DFT results

Compound, Space group, Case, Method, Remark, Result, measured
indium gallium nitride (InGa₂N₃), I-4m2, +2% isotropic strain within the (001) plane, CHGNet 0.3.0 (machine-learned potential), -, lowest Γ-point phonon frequency excluding acoustic modes (imaginary reported as negative) 94.34 cm^-1, -
In₂NP, P-4m2, -, DFT (PBEsol), -, polycrystalline shear modulus in the Voigt-Reuss-Hill approximation 35.63 GPa; aggregate Young's modulus Y (VRH) 94.59 GPa; C11 152.9 GPa; C12 49.06 GPa; C13 74.98 GPa; C33 118.0 GPa, -
hcp Co, P6₃/mmc, under 5 GPa, r2SCAN meta-GGA, -, electronic density of states near the Fermi level (within about 0.2 eV) 0.708 states/eV per atom; spin polarization P close to the Fermi level -68.49 %; largest local magnetic moment (spin contribution) 1.869 Bohr magnetons, "Co (P63/mmc) at ambient pressure: ordered moment = 1.72 μB (for Co, 0 K, neutron diffraction)"
rhombohedral BaTiO₃, -, -, HSE06 hybrid DFT, -, calculated band gap 4.05 eV, "BaTiO3 (P4mm): band gap = 3.55 eV (polycrystal, optical band gap)"
Ba2LaRuO6, R-3, -, DFT (PBEsol), -, volume per atom 15.4 Å³ per atom, Ba2LaRuO6 (P-1): volume = 15.59 Å³/atom (diffraction)
B2 TiFe, -, "(001) biaxial strain, ε∥ = +3.6%, ε⊥ = 0", DFT (PBE), doubtful, electronic density of states near the Fermi level (within about 0.2 eV) 0.334 states/eV per atom, -
Hg₃S₂Te, P3m1, -, DFT-LDA, without LO-TO splitting, highest Γ-point phonon frequency 278 cm^-1, -
1T-HfSe2, P-3m1, -, PBE+D3(BJ), -, calculated smallest valence-to-conduction band gap at the same k-point 1.382 eV, "smallest direct gap = 2.02 eV (1T, reflectivity)"
NiSbTe₄, P2/m, -, PET-OMat-S (machine-learned potential), -, polycrystalline shear modulus in the Voigt-Reuss-Hill approximation 13.95 GPa; aggregate Young's modulus Y (VRH) 37.38 GPa, -
ThCr2Si2-type LaNi₂As₂, -, -, rev-vdW-DF2, -, electronic density of states near the Fermi level (within about 0.2 eV) 0.457 states/eV per atom, -
nickel lead sulfide (Ni₃Pb₂S₂), R-3m, +1% isotropic strain within the (0001) plane, AM05+U, -, volume per atom 16.4 Å³ per atom, unstrained Ni3Pb2S2 (R-3m): volume = 17.51 Å³/atom (diffraction)
ZnTe, F-43m, +0.5% biaxial strain in the (110) plane, DFT (PBEsol), -, ΔE vs. the undeformed cell 0.419 meV per atom; mean in-plane normal stress in the tension-positive convention 0.482 GPa, -